Simulation summary

r2SCAN run on CaBr2 [Fm-3m] finished: volume per atom = 30.2 Å3/atom [observed: CaBr2 (Pnnm): volume 32.74 Å³/atom (diffraction)]
r2SCAN run on NbRuRhCu [Pmmm, orthorhombic] finished: volume per atom = 14.0 Å3/atom